Within MACE-MPA-0 (machine-learned potential), Ni6PtMn (space group P4/mmm, tetragonal) is found to have a formation energy from the elements of -0.08 eV per atom.

Within PET-OMat-S+D3(BJ) (machine-learned potential), hexagonal indium mononitride is found to have a C44 of 52.77 GPa, a νH of 0.308, a Vickers hardness HV from an empirical formula of 8.541 GPa, a polycrystalline longitudinal sound velocity of 5.478 km/s, a polycrystalline shear wave velocity of 2.886 km/s and a θD from the mean sound velocity of 383.3 K. Experiment gives it a nanoindentation hardness of 8.8 GPa (295 K, nanoindentation on the basal faces) and a Debye temperature of 660 K (wurtzite, calorimetric, calorimetry). Experiment gives InN (P63mc) a C44 of 55 GPa (film, grazing-incidence inelastic x-ray scattering).

Within MACE-MPA-0 (machine-learned potential), SnGe2Se3 (space group C2/m, monoclinic) (biaxially strained by +0.75% in the (010) plane) is found to have an E(ε) − E(0) of 0.805 meV per atom and a mean in-plane stress σ∥ (positive = tensile) of 0.702 GPa.

Within GGA-PBE, iridium monosilicide (space group P213, cubic) is found to have an average volume per atom of 13.5 Å^3/atom. As measured, IrSi (Pnma) has a volume of 13.99 Å³/atom (diffraction).

Ge2SiN4 (space group I-42d, tetragonal) (biaxially strained by +2% in the (001) plane) was studied in GGA-PBE, where its average volume per atom equals 11.3 Å^3/atom.

B3SbAs2 (space group Imm2, orthorhombic) was studied in PBE0@PBE, where its calculated band-gap energy equals 2.10 eV.

Within GGA-PBEsol, AlCoTi4N2 (space group P-6m2, hexagonal) (pressure: 1.5 GPa) is found to have an average volume per atom of 12.0 Å^3/atom.

fluorite-type cobalt disilicide (space group Fm-3m, cubic) (uniaxial [110] strain of -3%) was studied in MACE-MPA-0 (machine-learned potential), where its average volume per atom equals 12.8 Å^3/atom. In experiments on unstrained CoSi2 (Fm-3m), the volume is 12.87 Å³/atom (diffraction).